Computed values

kesterite-type Cu₂ZnSnS₄, (001)-plane biaxial strain: +1% by DFT (r2SCAN) -> theoretical minimum vertical band gap 0.461 eV
tetragonal MnRuPt₃Ni₃ [P4mm], (001)-plane biaxial strain: +2% by DFT (PBE) -> net spin moment 0.98 μB per atom
Ta3NbCN3 [Cm] by DFT (r2SCAN) -> enthalpy of formation -0.73 eV atom⁻¹
rhombohedral InBAsBi [R3m] by PBE+D3(BJ) -> electronic density of states near the Fermi level (within about 0.2 eV) 0.365 states/eV per atom, average electron speed at the Fermi level 9.278 10⁵ m/s
orthorhombic Ti₂NbTaSi₄ [Pmmm], (010)-plane biaxial strain: +1.6% by WC -> electronic density of states near the Fermi level (within about 0.2 eV) 0.556 states/eV per atom
monoclinic Pt₃PdGe₂Si₂ [Pm], fixed Pt₃NiGe₂Si₂ cell by DFT (PBEsol) -> theoretical electronic band gap 0.00 eV
MgZnF4 [I41/amd], on the lattice of CdZnF4 by HSE06@PBE -> theoretical minimum vertical band gap 5.764 eV
TiO2 [Pca21], on the lattice of HfO2 by DFT (PBE) -> theoretical minimum vertical band gap 2.199 eV; vs experiment: unstrained TiO2 (anatase, I41/amd): smallest direct gap = 3.5 eV
AgBi2 [P21/m] by DFT (PBEsol) -> volume per atom 27.7 Å3/atom
BiScO3 [R3c], -1.5% biaxial strain in the (0001) plane by mBJ (remark: doubtful) -> directionally averaged hole effective mass (harmonic mean) 2.063 m0
SrO [P4/nmm] by DFT (PBE) -> electron effective mass 0.39 m0; vs experiment: SrO (Fm-3m): electron mass = 0.77 m_e (polaron, Hall mobility)
rocksalt InN [Fm3̄m], (001)-plane biaxial strain: -0.75% by DFT (PBEsol) -> volume per atom 12.5 Å3/atom; vs experiment: unstrained InN (P63mc): volume = 15.39 Å³/atom (diffraction)
monoclinic GeC [Pm], ε_[100] = -1%, uniaxial by DFT (r2SCAN) -> longest C bond length in the first coordination shell 1.991 Å, average transverse strain 0.131 %
tetragonal IrCuAl₄ [P4/mmm] by SevenNet-l3i5 (machine-learned potential) -> lowest ω_opt(Γ) (< 0 if imaginary) -41.27 1/cm
tetragonal CuHgCl₄ [P4̄m2] by PBEsol+D3(BJ) -> net spin moment 0.16 μB per atom
Co3Ag3Sn2 [R3m], spins ferromagnetic by DFT (PBE) -> net spin moment 0.50 μB per atom
rhombohedral ZnGeN₂ [R3m], +1.6% biaxial strain in (0001), no Poisson relaxation by DFT (PBEsol) -> strain energy 6.944 meV atom⁻¹, average in-plane stress (tensile positive) 6.048 GPa
zincblende GaAs [F4̄3m], (110)-plane biaxial strain: +2% by Tersoff (force field) -> strain energy 7.697 meV atom⁻¹, average in-plane stress (tensile positive) 2.705 GPa
PbMg3S2Se2 [Cmmm] by AM05 -> compression modulus 61 GPa
hexagonal Sc₂AlP₃ [P6̄m2] by PET-OMAD-S (machine-learned potential) -> volume per atom 17.8 Å3/atom
hexagonal HfMoCN [P6̄] by DFT (r2SCAN) -> electronic density of states near the Fermi level (within about 0.4 eV) 0.290 states/eV per atom
orthorhombic Hg₂ZnSe₂Te [Immm] by DFT (PBEsol) -> theoretical electronic band gap 0.00 eV
In2PSb [P3m1], at 3 GPa by DFT-LDA -> volume per atom 27.7 Å3/atom
trigonal Cd₆S₃SeTe₂ [P3m1] by Stillinger-Weber (force field) -> lowest ω_opt(Γ) (< 0 if imaginary) 33.60 1/cm